Calculated properties

chalcocyanite (CuSO4)
functional: PBEsol
mean atomic volume: 11.4 Å^3/atom
experimental value: volume = 11.30 Å³/atom (diffraction)